Cs2NaInCl6 (Fm-3m): theory against experiment

### Lattice constant a
| source | value | notes |
|---|---|---|
| r²SCAN | 10.55 Å | calculated |
| GGA-PBE | 10.75 Å | calculated |
| GGA-PBEsol | 10.49 Å | calculated |
| expt. | 10.53 Å | cubic double perovskite, 300 K, powder X-ray diffraction refinement |
| expt. | 10.536 Å | powder X-ray diffraction |

### Lattice thermal conductivity at 300 K
| source | value | notes |
|---|---|---|
| r²SCAN | 0.568 W/(m K) | calculated |
| expt. | 0.43 W/(m K) | thermal conductivity, single crystal, 295 K, frequency-domain thermoreflectance |

### Highest zone-center phonon (calculated without LO-TO splitting)
| source | value | notes |
|---|---|---|
| PET-OMAD-S (machine-learned potential) | 284.9 cm⁻¹ | calculated |
| r2SCAN+rVV10 | 298 cm⁻¹ | calculated |
| GGA-PBEsol | 285.4 cm⁻¹ | calculated |
| HSE06 | 283.6 cm⁻¹ | calculated |
| PBEsol+D4 | 292.2 cm⁻¹ | calculated |
| r²SCAN | 288.3 cm⁻¹ | calculated |
| GGA-PBE | 267.9 cm⁻¹ | calculated |
| expt. | 292 cm⁻¹ | powder, Raman spectroscopy |
| expt. | 294.6 cm⁻¹ | single crystal, Raman spectroscopy |

### Band gap
| source | value | notes |
|---|---|---|
| r2SCANh | 4.53 eV | calculated |
| PBEsol+D3(BJ) | 2.97 eV | calculated |
| DD-r2SCANH with spin-orbit coupling | 6.49 eV | calculated |
| AK13 | 4.64 eV | calculated |
| HSEsol | 4.58 eV | calculated |
| PBEsol+U+D3(BJ) | 3.17 eV | calculated |
| GGA-PBEsol | 3.09 eV | calculated |
| PBEsol+SOC | 3.07 eV | calculated |
| r²SCAN | 3.73 eV | calculated |
| LDA | 2.84 eV | calculated |
| HSE06 | 4.57 eV | calculated |
| GGA-PBE | 2.97 eV | calculated |
| GW (G0W0@PBE) | 5.73 eV | calculated |
| PBEsol+D4 | 3.12 eV | calculated |
| expt. | 4.9 eV | optical gap, powder, UV-vis absorption |